Simulation summary

iridium oxide (Pa-3)
functional: GGA-PBEsol
density of electronic states g(E) within roughly 0.4 eV on either side of the Fermi level: 0.614 states/eV per atom

Zr2CoAuIn (Cmmm)
functional: AM05
remark: doubtful: the k-mesh, or the interpolation on it, may be too coarse
density of electronic states g(E) within roughly 0.2 eV on either side of the Fermi level: 0.564 states/eV per atom

cubic hafnium oxide
functional: GW (G₀W₀@PBE)
calculated bandgap energy: 5.09 eV
measured: HfO2 (monoclinic, P21/c): band gap = 5.8 eV

BiSbTe3, sheet
functional: HSE
remark: doubtful
electron affinity (EA): 4.17 eV

Li2LaV2O7 (I4/mmm)
functional: PBE+U
a: 3.855 Å
lattice parameter c: 17.57 Å

YPtBi (F-43m)
functional: GGA-PBE
a: 6.745 Å
density ρ: 10.67 g/cm3
mean NN distance: 2.921 Å
measured: a = 6.652 Å (single crystal, 250 K, single-crystal X-ray diffraction)

Fe3Co5 (Pmm2), -1.6% biaxial strain in the (010) plane
functional: PET-OMat-S (machine-learned potential)
average volume per atom: 9.8 Å^3/atom

Mg3Al2N4 (C2/c)
functional: GGA-PBE
remark: doubtful
hole eff. mass (directional harmonic avg.): 0.742 mₑ

B2NP (R3m), -1% biaxial strain in the (0001) plane
functional: LDA
remark: without LO-TO splitting
maximum zone-center phonon frequency (no LO-TO splitting): 1028 1/cm

Au2In6Sn (P-3m1), +1.2% biaxial strain in the (0001) plane
functional: r²SCAN
mean biaxial stress (tension positive): 1.230 GPa

ordered Al0.75In0.25N (P-43m), at 4.5 GPa
functional: GGA-PBE
softest optical mode frequency at q = 0 (negative if unstable): 192.9 1/cm

Sc2InGa3N6 (Cm)
functional: GGA-PBE
remark: without LO-TO splitting
maximum zone-center phonon frequency (no LO-TO splitting): 642 1/cm

HfWO4 (Pc)
functional: GGA-PBE
a: 5.062 Å
lattice constant b: 5.069 Å
lattice parameter c: 5.332 Å
density ρ: 10.59 g/cm3
mean NN distance: 2.059 Å
cell angle beta (conventional cell): 102.2 °

CaCdZn6S8 (P-42m)
functional: r²SCAN
average electron effective mass: 0.20 mₑ

IrCuAl2 (P4mm)
functional: PET-OMat-S (machine-learned potential)
remark: without LO-TO splitting
maximum zone-center phonon frequency (no LO-TO splitting): 361 1/cm

ordered Sn0.5Ge0.5Se0.5Te0.5 (Pmm2)
functional: GGA-PBEsol
Hill shear modulus: 23.15 GPa
Hill Young's modulus E_H: 58.89 GPa
Poisson's ratio (Voigt–Reuss–Hill average): 0.272
longitudinal sound speed in the polycrystalline material: 3.497 km s⁻¹
transverse sound velocity v_t of the polycrystalline aggregate: 1.957 km s⁻¹
Θ_D (elastic): 215.3 K

rock salt indium phosphide
functional: r²SCAN
density of electronic states g(E) within roughly 0.2 eV on either side of the Fermi level: 0.497 states/eV per atom
mean carrier speed at the Fermi energy: 6.979 10⁵ m/s
Hill shear modulus: 42.12 GPa
Hill Young's modulus E_H: 108.5 GPa
elastic constant C11: 166.0 GPa
elastic constant C12: 45.35 GPa
measured: InP (zincblende, F-43m): shear modulus = 36.5 GPa (isotropic polycrystal average), Young's modulus = 93.8 GPa (isotropic polycrystal average)

ordered HfSn0.5Si0.5O4 (Pmmm)
functional: PBE0@PBE
calculated bandgap energy: 4.64 eV

SnGeO4 (Cmmm), +3% biaxial strain in the (001) plane
functional: PBE+D3(BJ)
energy relative to the unstrained structure: 17.90 meV atom⁻¹
mean biaxial stress (tension positive): 8.415 GPa

Ba3AsPO8 (R3m), +1.5% uniaxial strain along [0001]
functional: GLLB-SC
calculated E_g (direct): 7.795 eV

AgPdCuBi (P3m1)
functional: GGA-PBEsol
density ρ: 10.99 g/cm3
mean NN distance: 2.695 Å
a: 3.238 Å
lattice parameter c: 8.104 Å
average distance from the Pd site to its 12 nearest neighbors: 3.014 Å

Cd3SeTe2 (Imm2)
functional: PET-OMat-S (machine-learned potential)
average volume per atom: 34.1 Å^3/atom

HfSnGe2O8 (Cmm2)
functional: SevenNet-l3i5 (machine-learned potential)
remark: without LO-TO splitting
maximum zone-center phonon frequency (no LO-TO splitting): 786 1/cm

Ag2Ni3 (R-3m)
functional: EAM (force field)
softest optical mode frequency at q = 0 (negative if unstable): 53.48 1/cm

Li4SrSe2Cl2 (P4/mmm)
functional: PBE+D3(BJ)+SOC
calculated E_g (direct): 2.939 eV

HfGe3O8 (Immm)
functional: r²SCAN
average electron effective mass: 0.27 mₑ

ordered AlP0.75As0.25 (Amm2), -1.2% biaxial strain in the (001) plane
functional: PET-OMat-S (machine-learned potential)
energy relative to the unstrained structure: 2.398 meV atom⁻¹
mean biaxial stress (tension positive): -1.506 GPa

TiWO5 (I4mm), at 8 GPa
functional: r²SCAN
a: 5.116 Å
lattice parameter c: 8.800 Å
density ρ: 4.495 g/cm3
mean NN distance: 1.823 Å
shortest Ti–neighbor distance in the first coordination shell: 1.820 Å
maximum first-shell Ti–neighbour separation r_max: 1.860 Å

MoSSe, sheet, +2% biaxial strain in its plane
functional: GGA-PBE
remark: doubtful
electron affinity (EA): 4.75 eV

ordered Sn1.5Ge0.5SiN4 (Pm), -0.8% biaxial strain in the (010) plane
functional: GGA-PBE
energy relative to the unstrained structure: 1.949 meV atom⁻¹
mean biaxial stress (tension positive): -2.620 GPa

Y4Sc2InGaN8 (Pm)
functional: PET-OMat-S (machine-learned potential)
softest optical mode frequency at q = 0 (negative if unstable): -49.00 1/cm

GaAl2N3 (Cm), Cm order with 50% unlike pairs
functional: GGA-PBE
average volume per atom: 11.0 Å^3/atom